Computed values

LiMn2FeO4 (I-42m) / r2SCAN / formation energy from the elements: -1.93 eV atom⁻¹
Li₃FeVO₅ (Cm) / r2SCAN / net spin moment: 0.00 μB per atom
K₂PtBr₄ (P4/mmm) / HSE06+D3 / net spin moment: 0.00 μB per atom
LiCaH3 (R-3c) / G0W0@r²SCAN / lowest direct QP gap from one-shot GW starting from r2SCAN: 4.63 eV / offset of the smallest direct gap above the band gap in G0W0 starting from r2SCAN: 0.05 eV
LiCaBi (F-43m) / r²SCANh / atomic volume: 31.4 Å³ per atom
CsRbAu₂Cl₆ (I4̄m2) / HSE06 / theoretical min. direct gap: 0.89 eV
Cu₃Be₂B₂S₇ (C2) / PBE / theoretical VBM–CBM gap: 0.00 eV
SbAs3Te6 (Pm) / r²SCAN+D3 / formation energy from the elements: -0.01 eV atom⁻¹
Bi2O3 (C2/m) / r²SCAN+rVV10 / atomic volume: 18.0 Å³ per atom [experiment: Bi2O3 (P-421c): volume 16.88 Å³/atom (diffraction)]
Rb₂Co₃Se₄ (Ibam) / r²SCAN+rVV10 / density ρ: 4.88 g/cm3 / ΔE vs. competing phases: -35 meV/atom / E_coh per atom: 3.77 eV atom⁻¹
Fe₃PtH (Pm3̄m) / r2SCAN / maximum on-site magnetic moment: 2.71 Bohr magnetons / magnetic polarization J: 1.93 T / magnitude of the spin polarisation P at the Fermi energy: 67 % / energy of the lowest non-ferromagnetic order relative to the ferromagnetic state: 102 meV per magnetic atom
LiSbS₂ (C2/c) / HSE06 / theoretical min. direct gap: 1.02 eV / density ρ: 3.73 g/cm3